First-principles data

DFT (PBEsol) run on cubic Ca₄Na₄AsP₃ [P4̄3m] (remark: doubtful) finished: hole conductivity effective mass (directional harmonic mean) = 2.885 m0
vdW-DF-cx run on cubic AlZnIr₂ [Fm3̄m] finished: calculated energy band gap = 0.00 eV
r2SCAN+SOC run on orthorhombic VZrHf₂N₄ [Pmm2] finished: V/N = 11.0 Å^3/atom
r2SCAN meta-GGA run on monoclinic Li₂GeS₃ [Cc] finished: compression modulus = 36 GPa
DFT (PBEsol) run on rhombohedral GeSi₇ [R3m], lattice fixed to that of SnSi₇ finished: average nearest-neighbour interatomic distance = 2.404 Å, mean distance d_avg of the 4 nearest atoms from the Ge site = 2.430 Å
DFT (PBEsol) run on tetragonal Pd₈Re [I4/mmm] finished: average DOS within approximately ±0.2 eV of the Fermi level = 1.025 states/eV per atom, Voigt–Reuss–Hill shear modulus = 81.96 GPa, Young's modulus E in the Hill approximation = 219.2 GPa, elastic stiffness c11 = 344.8 GPa, elastic stiffness c12 = 133.3 GPa, elastic stiffness c13 = 190.7 GPa
r2SCAN+SOC run on monoclinic InAl₂Nb₆C₃ [Cm] (remark: doubtful: it includes the strain energy of another functional's geometry) finished: enthalpy of mixing ΔH_mix from the R3m end members Nb₂InC and Nb₂AlC = 10.56 meV/atom
PET-OMAD-S (machine-learned potential) run on tetragonal GaAgSiSe₄ [I4̄] finished: compression modulus = 35 GPa
r2SCAN meta-GGA run on tetragonal Sn₃CuBa [I4mm], ε_biax = +0.5% in the (100) plane finished: V/N = 27.0 Å^3/atom
DFT (PBEsol) run on anti-ThCr2Si2-type BiEr₂O₂ finished: formation energy = -2.60 eV per atom
r2SCAN meta-GGA run on rhombohedral BaLi₄P₂ [R3̄m] finished: hole conductivity effective mass (directional harmonic mean) = 0.529 m0
r2SCAN meta-GGA run on orthorhombic Cu₂Ni₃Ge [Cmmm] finished: compression modulus = 193 GPa
PET-MAD-S 1.6 (machine-learned potential) run on orthorhombic Ca₃BaSbTe₂Cl [Immm] finished: θD from elastic constants = 226.3 K
HSE06+D3 run on orthorhombic SiSSe [Ima2], ε_biax = +2% in the (010) plane finished: length of lattice vector a = 5.794 Å, b-axis length = 10.27 Å, unit-cell parameter c = 5.843 Å, volumetric mass density = 2.657 g/cc, average nearest-neighbour interatomic distance = 2.186 Å, minimum first-shell distance around Se = 2.275 Å [measured: unstrained SiSSe (phase not stated): density = 2.63 g/cm³ (orthorhombic, shock-synthesised)]
PET-MAD-S 1.6 (machine-learned potential) run on tetragonal GeS₂ [P4₁2₁2] finished: V/N = 23.9 Å^3/atom [measured: GeS2 (I-42d): volume = 22.88 Å³/atom (diffraction)]
HSE06 hybrid DFT run on AgCuNiSnTe4 [I-4] finished: calculated energy band gap = 0.00 eV
AM05 run on theta-MnN [I4/mmm], +3% uniaxial strain along [110], other dimensions held finished: magnetization M = 0.00 Bohr magnetons per atom
r2SCAN meta-GGA run on triclinic PbSnSe₄O₁₂ [P1̄] finished: average distance from Pb to its 6 nearest neighbors = 2.168 Å
DFT-LDA run on B1 AlN, uniaxial strain ε = -1.6% along [111] finished: strain energy Es = 4.867 meV/atom, uniaxial stress (tension positive) = -11.36 GPa
MS2 run on cubic Ag₅Sr [F4̄3m], lattice fixed to that of CaAg₅ finished: average DOS within approximately ±0.2 eV of the Fermi level = 0.491 states/eV per atom
HSE06 hybrid DFT run on orthorhombic Co₅As [Cmmm] (remark: doubtful: the cell isn't fully relaxed) finished: formation energy = -0.10 eV per atom
HSE12 run on rhombohedral InYCO [R3̄m] finished: compression modulus = 143 GPa
rev-vdW-DF2 run on triclinic MoMnTa₈ [P1̄], pressurized to 2.5 GPa finished: average DOS within approximately ±0.2 eV of the Fermi level = 0.898 states/eV per atom
r2SCAN meta-GGA run on monoclinic CdZn₃O₂S₂ [C2], ε_biax = +2% in the (001) plane finished: maximum distance from Cd to its first-shell neighbors = 2.516 Å, lattice strain Δd/d0 of the (001) planes = -2.400 %